Simulation summary

Formula, Symmetry, System, Method, Result, observed
Cd2SeTe, P3m1, -, PBE, theoretical density 5.413 g/cm³; mean distance to the closest neighbouring atom 2.735 Å; lattice constant a 4.536 Å; c 7.427 Å; mean distance d_avg of the 4 nearest atoms from the Cd site 2.782 Å, -
S5 Se3 Sn4, P3m1, -4.5% biaxial (0001) strain at constant perpendicular cell length, B3LYP, theoretical E_gap 0.93 eV, "unstrained SnS1.25Se0.75 (alloy, P-3m1): optical gap 1.71 eV (300 K, piezoreflectance)"